Calculated properties

Formula & Symmetry & System & Method & Result & observed \\
\hline
Ga₂In₂As₃Sb & R3m, no. 160 & -1.5% axial strain in the [0001] direction & PBEsol & lattice constant a 4.243 Å; lattice constant c 41.12 Å; density 5.561 g/cm³; mean distance to the nearest neighbour 2.532 Å; shortest distance from As to its first shell of neighbours 2.445 Å; longest distance from As to its first shell of neighbours 2.605 Å & - \\
octalithium plumbate & R3̄, no. 148 & -0.8% axial strain in the [0001] direction & PBEsol & lattice constant a 5.545 Å; lattice constant c 15.52 Å; density 4.324 g/cm³; mean distance to the nearest neighbour 1.929 Å; shortest distance from O to its first shell of neighbours 1.875 Å; longest distance from O to its first shell of neighbours 2.196 Å & unstrained Li8PbO6 (R-3): a = 5.543, c = 15.63 Å (diffraction) \\
TiZr₂SSe₅ & Cm, no. 8 & under 4 GPa & r²SCAN+D3(BJ) & lattice constant a 13.15 Å; lattice constant b 3.624 Å; lattice constant c 8.497 Å; density 5.554 g/cm³; mean distance to the nearest neighbour 2.552 Å; shortest distance from Se to its first shell of neighbours 2.550 Å & - \\
SnGeSe₄ & P3̄m1, no. 164 & - & PBE+D3(BJ) & lattice constant a 3.774 Å; lattice constant c 22.84 Å; density 5.978 g/cm³; mean distance to the nearest neighbour 2.670 Å & - \\
wurtzite cadmium selenide & P6₃mc, no. 186 & +2% axial strain in the [0001] direction & PBEsol & lattice constant a 4.281 Å; lattice constant c 7.171 Å; density 5.584 g/cm³; mean distance to the nearest neighbour 2.641 Å; shortest distance from Se to its first shell of neighbours 2.641 Å; longest distance from Se to its first shell of neighbours 2.656 Å & unstrained CdSe (P63mc): density 5.74 g/cm³ (300 K); unstrained CdSe (wurtzite, P63mc): a = 4.3, c = 7.01 Å (300 K) \\
Ge₂N₂O & Cmc2₁, no. 36 & ε_biax = +0.5% in the (001) plane & PBEsol & lattice constant a 9.392 Å; lattice constant b 5.814 Å; lattice constant c 5.124 Å; density 4.493 g/cm³; mean distance to the nearest neighbour 1.793 Å; shortest distance from O to its first shell of neighbours 1.770 Å & Ge2N2O (Cmc21): a = 9.312, b = 5.755, c = 5.105 Å (time-of-flight neutron diffraction, on the paper's own axes) \\
FeMnPtNi & Pmmm & +1% biaxial strain in the (001) plane & PBEsol & lattice constant a 3.675 Å; lattice constant b 3.698 Å; lattice constant c 3.641 Å; density 12.23 g/cm³; mean distance to the nearest neighbour 2.587 Å; shortest distance from Ni to its first shell of neighbours 2.587 Å & - \\
GdLa3Cu5As8 & Amm2 & - & PBE+U & lattice constant a 5.794 Å; lattice constant b 5.808 Å; lattice constant c 20.24 Å & - \\
GaMg₁₄Ba & Amm2, no. 38 & ε_biax = -0.5% in the (010) plane & LDA & lattice constant a 10.12 Å; lattice constant b 6.324 Å; lattice constant c 11.53 Å; density 2.464 g/cm³; mean distance to the nearest neighbour 3.017 Å; shortest distance from Mg to its first shell of neighbours 2.823 Å & - \\
Bi₂AlTlHf & P4̄m2, no. 115 & - & PBEsol & lattice constant a 4.150 Å; lattice constant c 8.964 Å; density 8.905 g/cm³; mean distance to the nearest neighbour 2.985 Å; shortest distance from Bi to its first shell of neighbours 2.944 Å; longest distance from Bi to its first shell of neighbours 3.168 Å & - \\
TiHfN₂ & P4/mmm, no. 123 & - & PBEsol & lattice constant a 3.098 Å; lattice constant c 4.366 Å; density 10.08 g/cm³; mean distance to the nearest neighbour 2.183 Å & - \\
Cd₂MgSeTe₂ & Cm, no. 8 & +3% axial strain in the [010] direction & PBEsol & lattice constant a 14.79 Å; lattice constant b 4.621 Å; lattice constant c 6.170 Å; density 5.054 g/cm³; mean distance to the nearest neighbour 2.675 Å; shortest distance from Mg to its first shell of neighbours 2.563 Å & - \\
rhombohedral BiFeO3 & R3c & at 2.5 GPa & PBEsol & lattice constant a 5.520 Å; lattice constant c 13.47 Å; density 8.768 g/cm³; mean distance to the nearest neighbour 2.004 Å; shortest distance from Fe to its first shell of neighbours 1.927 Å; longest distance from Fe to its first shell of neighbours 2.089 Å & BiFeO3 (R3c) at ambient pressure: density 8.38 g/cm³ (bulk); BiFeO3 (rhombohedral R3c perovskite) at ambient pressure: a = 5.58, c = 13.9 Å (298 K, hexagonal axes) \\
Hf₂LaKO₆ & P4/mmm, no. 123 & - & PBE & lattice constant a 4.122 Å; lattice constant c 8.324 Å; density 7.406 g/cm³; mean distance to the nearest neighbour 2.227 Å & - \\
MoWGeSi₃ & Cm, no. 8 & ε_biax = +2% in the (001) plane & PBEsol & lattice constant a 8.707 Å; lattice constant b 3.290 Å; lattice constant c 6.418 Å; density 8.548 g/cm³; mean distance to the nearest neighbour 2.619 Å; shortest distance from Mo to its first shell of neighbours 2.618 Å & - \\
paraelectric LN & - & - & PBEsol & lattice constant a 5.179 Å; lattice constant c 13.64 Å; density 4.648 g/cm³; mean distance to the nearest neighbour 1.968 Å; shortest distance from Li to its first shell of neighbours 1.965 Å; longest distance from Li to its first shell of neighbours 1.965 Å & a = 5.138, c = 13.499 Å (diffraction); LiNbO3 (R3c): density 4.7 g/cm³ (single crystal, Li-deficient) \\
W₂SSe₃ & P3m1, no. 156 & - & PBE+D3(BJ) & lattice constant a 3.255 Å; lattice constant c 12.76 Å; density 9.030 g/cm³; mean distance to the nearest neighbour 2.495 Å & - \\
In3Ga2AlP6 & P3m1 & +1.2% biaxial strain in the (0001) plane & PBEsol & lattice constant a 4.052 Å; lattice constant c 19.55 Å; density 4.162 g/cm³; mean distance to the nearest neighbour 2.422 Å; shortest distance from Ga to its first shell of neighbours 2.349 Å; longest distance from Ga to its first shell of neighbours 2.445 Å & - \\
Al₂YSi₂ & P3̄m1, no. 164 & under 4 GPa & PBEsol & lattice constant a 4.115 Å; lattice constant c 6.401 Å; density 3.520 g/cm³; mean distance to the nearest neighbour 2.545 Å; shortest distance from Al to its first shell of neighbours 2.461 Å; longest distance from Al to its first shell of neighbours 2.493 Å & Al2YSi2 (P-3m1) at ambient pressure: a = 4.195, c = 6.581 Å (diffraction) \\
PbSi₇C₈ & P3m1, no. 156 & -3% axial strain in the [0001] direction & PBE & lattice constant a 3.182 Å; lattice constant c 20.31 Å; density 4.660 g/cm³; mean distance to the nearest neighbour 1.875 Å; shortest distance from Si to its first shell of neighbours 1.805 Å; longest distance from Si to its first shell of neighbours 1.930 Å & - \\
BiTiLa₂O₆ & R3, no. 146 & under 4 GPa & PBEsol & lattice constant a 5.934 Å; lattice constant c 14.21 Å; density 7.249 g/cm³; mean distance to the nearest neighbour 2.085 Å; shortest distance from Ti to its first shell of neighbours 1.877 Å; longest distance from Ti to its first shell of neighbours 1.877 Å & - \\
Cr₃WHf₉As & P6₃/mmc, no. 194 & - & PBE & lattice constant a 8.614 Å; lattice constant c 8.394 Å & - \\
PbHgS2 & R-3m & at 1 GPa & r2SCAN & lattice constant a 4.072 Å; lattice constant c 19.53 Å; density 8.382 g/cm³; mean distance to the nearest neighbour 2.825 Å; mean distance from the S site to its 6 nearest neighbours 2.861 Å & - \\
Ni₂LaSi & R3̄m, no. 166 & - & PBEsol & lattice constant a 3.972 Å; lattice constant c 14.86 Å; density 6.977 g/cm³; mean distance to the nearest neighbour 2.493 Å & a = 4.026, c = 15.066 Å (SrCu2Ga type, rhombohedral, single crystal, 300 K, hexagonal setting, single-crystal XRD) \\
A-lanthanum(III) oxide & - & - & r2SCAN & lattice constant a 3.931 Å; lattice constant c 6.120 Å; density 6.606 g/cm³; mean distance to the nearest neighbour 2.435 Å; shortest distance from La to its first shell of neighbours 2.363 Å; longest distance from La to its first shell of neighbours 2.724 Å & a = 3.93, c = 6.12 Å (powder X-ray diffraction), density 6.51 g/cm³ (hexagonal, X-ray) \\
Ba3Y2S6 & I4/mmm & - & PBEsol & lattice constant a 5.116 Å; lattice constant c 24.80 Å; density 4.002 g/cm³; mean distance to the nearest neighbour 2.708 Å; shortest distance from S to its first shell of neighbours 2.506 Å; longest distance from S to its first shell of neighbours 2.613 Å & - \\
Al₂Cr₃TiC₂ & P3m1, no. 156 & -2.4% axial strain in the [112̄0] direction & PBEsol & lattice constant a 2.856 Å; lattice constant c 12.90 Å; density 5.208 g/cm³; mean distance to the nearest neighbour 2.123 Å; shortest distance from Al to its first shell of neighbours 2.628 Å; longest distance from Al to its first shell of neighbours 2.856 Å & - \\
MoHfN₂ & P3̄m1, no. 164 & ε_biax = -1% in the (0001) plane & LDA & lattice constant a 2.879 Å; lattice constant c 5.759 Å; density 12.15 g/cm³; mean distance to the nearest neighbour 2.184 Å; shortest distance from Hf to its first shell of neighbours 2.230 Å; longest distance from Hf to its first shell of neighbours 2.230 Å & - \\
W2Si3Ge & Amm2 & +0.8% biaxial strain in the (001) plane & r2SCAN & lattice constant a 4.622 Å; lattice constant b 4.622 Å; lattice constant c 7.874 Å; density 10.36 g/cm³; mean distance to the nearest neighbour 2.599 Å; shortest distance from Si to its first shell of neighbours 2.567 Å & - \\
GeSiO₄ & P6₃mc, no. 186 & under 5 GPa & PBEsol & lattice constant a 5.413 Å; lattice constant c 8.833 Å; density 2.441 g/cm³; mean distance to the nearest neighbour 1.619 Å; shortest distance from Ge to its first shell of neighbours 1.713 Å; longest distance from Ge to its first shell of neighbours 1.713 Å & - \\
GeSiCSn & R3m & - & rev-vdW-DF2 & lattice constant a 3.350 Å; lattice constant c 45.34 Å; density 5.234 g/cm³; mean distance to the nearest neighbour 2.205 Å & - \\
Be₂RbBO₃F₂ & R32, no. 155 & under 5 GPa & r2SCAN & lattice constant a 4.435 Å; lattice constant c 17.28 Å; density 3.389 g/cm³; mean distance to the nearest neighbour 1.575 Å; mean distance from the Rb site to its 6 nearest neighbours 2.690 Å & Be2RbBO3F2 (R32) at ambient pressure: a = 4.434, c = 19.758 Å (single crystal, X-ray diffraction) \\